Calculated properties

NiSi [P2$_1$/c]
functional: PBEsol
average volume per atom: 11.6 Å3/atom
experiment: NiSi (Pnma): volume = 12.10 Å³/atom (diffraction)

ordered Cs$_{1.5}$Rb$_{0.5}$Se [Fmmm]
functional: SevenNet-0+D3(BJ) (machine-learned potential)
average volume per atom: 47.7 Å3/atom

YS$_2$ [P4$_2$/mnm]
functional: PBEsol
average volume per atom: 26.5 Å3/atom

NbRu2Ni [P4/mmm]
functional: SevenNet-0 (machine-learned potential)
average volume per atom: 14.1 Å3/atom

TiO$_2$(B), -1% strain applied along the [100] axis
functional: GFN1-xTB (tight binding)
average volume per atom: 10.5 Å3/atom
experiment: unstrained TiO2 (P42/mnm): volume = 10.39 Å³/atom (300 K, diffraction)

ordered Sn$_{0.5}$Si$_{0.5}$O$_2$ [P4$_1$22]
functional: HSE06
average volume per atom: 21.9 Å3/atom

ordered SrSn$_{0.75}$Si$_{0.25}$ [Pmm2]
functional: r2SCAN
average volume per atom: 33.2 Å3/atom

Ni$_5$GaSe$_2$ [I4/mmm], -3% biaxial strain parallel to (001)
functional: rVV10
average volume per atom: 14.7 Å3/atom

Mg$_6$Ir$_2$Ag [P$\bar{3}$m1]
functional: PBEsol
average volume per atom: 16.8 Å3/atom

SrK$_6$F$_8$ [R$\bar{3}$]
functional: r2SCAN
average volume per atom: 18.6 Å3/atom

ordered PbSe$_{0.5}$S$_{1.5}$ [Pmc2$_1$]
functional: PBEsol
average volume per atom: 23.7 Å3/atom

MoSn$_2$S$_4$Se$_2$ [C2/m], +1% biaxial strain parallel to (001)
functional: r2SCAN+rVV10
average volume per atom: 23.2 Å3/atom

TiSn$_3$S$_4$Te$_4$ [C2], -0.75% biaxial strain parallel to (100)
functional: r2SCAN
average volume per atom: 27.8 Å3/atom

HfCr$_2$TiN$_2$ [Pm]
functional: PBEsol
average volume per atom: 11.2 Å3/atom

AuGe$_4$ [Ccce]
functional: MS-PBEl
average volume per atom: 18.7 Å3/atom

MgCoGa [P4/nmm]
functional: PET-OMat-S (machine-learned potential)
average volume per atom: 16.0 Å3/atom